{"compound": "InRu₂Sb₅", "space_group": "Pnma", "method": "r2SCAN+rVV10", "magnetization M [μ_B/atom]": 0.00}
{"compound": "CaFO₄ScSi", "space_group": "P2₁2₁2₁", "method": "r2SCAN meta-GGA", "magnetization M [μ_B/atom]": 0.00}
{"compound": "BC₂FSc₂", "space_group": "Pnma", "method": "r2SCAN meta-GGA", "magnetization M [μ_B/atom]": 0.00}
{"compound": "O₈Ti₅", "space_group": "Cmcm", "method": "r2SCAN+U", "magnetization M [μ_B/atom]": 0.00}
{"compound": "ZrTaN3", "space_group": "Pba2", "method": "r2SCAN meta-GGA", "magnetization M [μ_B/atom]": 0.00}
{"compound": "KLaO₆ReTc", "space_group": "C2/m", "method": "HSE06 hybrid DFT", "magnetization M [μ_B/atom]": 0.00}
{"compound": "O₄RuTl", "space_group": "P2₁/c", "method": "r2SCAN+U", "magnetization M [μ_B/atom]": 0.00}
{"compound": "CoO₇SeW", "space_group": "P1̄", "method": "r2SCAN+U+rVV10", "magnetization M [μ_B/atom]": 0.00}
{"compound": "LiMn₃Te₆V₂", "space_group": "P3̄1m", "method": "r2SCAN+rVV10", "remark": "the magnetic order is undecided", "magnetization M [μ_B/atom]": 0.00}
{"compound": "Ge3TaSb23Se43", "space_group": "R3", "method": "r2SCAN+rVV10", "magnetization M [μ_B/atom]": 0.00}
{"compound": "AlNi₆V", "space_group": "Fm3̄m", "method": "r2SCAN meta-GGA", "remark": "the magnetic order is undecided", "magnetization M [μ_B/atom]": 0.02}
{"compound": "Mn₈ScTi₃", "space_group": "R3m", "method": "DFT (PBEsol)", "magnetization M [μ_B/atom]": 0.29}
{"compound": "Ba3Sc2Cr2Si2O5", "space_group": "I4/mmm", "method": "SCAN", "remark": "the magnetic order is undecided", "magnetization M [μ_B/atom]": 0.43}
{"compound": "HfRhV₆", "space_group": "P4/nmm", "method": "r2SCAN meta-GGA", "magnetization M [μ_B/atom]": 0.00}
{"compound": "wurtzite MnO", "method": "HSE06 hybrid DFT", "magnetization M [μ_B/atom]": 0.00}
{"compound": "CoNi", "space_group": "P-3m1", "measured": "CoNi (alloy, Fm-3m): saturation moment per atom 1.235 μB (magnetic induction)", "method": "r2SCAN meta-GGA", "magnetization M [μ_B/atom]": 1.27}
{"compound": "Ti2O3", "space_group": "Ia-3", "method": "r2SCAN meta-GGA", "magnetization M [μ_B/atom]": 0.40}
{"compound": "NiBe3O", "space_group": "P-4m2", "method": "DFT (PBEsol)", "magnetization M [μ_B/atom]": 0.00}
{"compound": "BiCuVO6", "space_group": "P21/m", "method": "r2SCAN+rVV10", "remark": "the magnetic order is undecided", "magnetization M [μ_B/atom]": 0.11}
{"compound": "P₂SZn₄", "space_group": "P4₂/nmc", "method": "r2SCAN+rVV10", "magnetization M [μ_B/atom]": 0.00}
{"compound": "BaNi2Cu2Au2ZnSn2", "space_group": "P-6m2", "method": "r2SCAN meta-GGA", "magnetization M [μ_B/atom]": 0.00}
{"compound": "Gd₂Ni₂O₅", "space_group": "Cmcm", "method": "r2SCAN+U", "magnetization M [μ_B/atom]": 0.00}
{"compound": "Co₆PtRh", "space_group": "Fm3̄m", "method": "r2SCAN meta-GGA", "magnetization M [μ_B/atom]": 1.66}
{"compound": "CaFe₁₅Mn₈O₃₂", "space_group": "P1̄", "method": "r2SCAN+U", "magnetization M [μ_B/atom]": 0.79}